Simulation summary

When the niobium tungsten molybdenum sulfide NbWMo2S8 (#8) (uniaxial [010] strain of -2.4%) is calculated with PBE+D3(BJ), the volume per atom is 17.1 Å³/atom.
We ran CHGNet 0.3.0 (machine-learned potential) on hexagonal close-packed La and found that its volume per atom is 37.7 Å³/atom. In experiments on La (Fm-3m), the volume is 37.13 Å³/atom (diffraction).
We ran PBE+D3(BJ) on 3R-MoSe2 (#160) (under biaxial strain of -3% in the (0001) plane) and found that its volume per atom is 18.9 Å³/atom.
When ordered ZnSe0.5Te0.5 (#115) is calculated with Stillinger-Weber (force field), the volume per atom is 25.6 Å³/atom.
When ordered In0.5Ga0.5Se (#23) (under biaxial strain of +0.75% in the (001) plane) is calculated with GGA-PBEsol, the volume per atom is 24.7 Å³/atom.
We ran MACE-MPA-0 (machine-learned potential) on the barium bismuth niobium oxide Ba2BiNbO6 (#123) and found that its volume per atom is 16.4 Å³/atom.
When ordered Cd0.6Hg0.2Zn0.2Se (#1) (Cm-ordered, unlike-pair fraction 33%) is calculated with PET-OMAD-S (machine-learned potential), the volume per atom is 27.0 Å³/atom.
When Pd3NiGe4 (Pm) (at 2.5 GPa) is calculated with GGA-PBE, the volume per atom is 15.8 Å³/atom.